How well do first-principles methods describe AlB2-type YB2?

Volume. Calculations give 11.83 Å³/atom with PBEsol, 12.01 Å³/atom with HSE06, 12.15 Å³/atom with r2SCAN, 11.96 Å³/atom with vdW-DF-cx, 11.53 Å³/atom with LDA, 11.95 Å³/atom with MACE-MPA-0 (machine-learned potential), 11.81 Å³/atom with HSEsol, 12.26 Å³/atom with B3LYP, 11.89 Å³/atom with TM, 12.54 Å³/atom with vdW-DF2, 12.09 Å³/atom with PBE, 12.01 Å³/atom with PBE0, 12.43 Å³/atom with BLYP and 12.03 Å³/atom with r²SCAN+D4. Measurements give 12.12 Å³/atom (diffraction) and 11.98 Å³/atom (diffraction).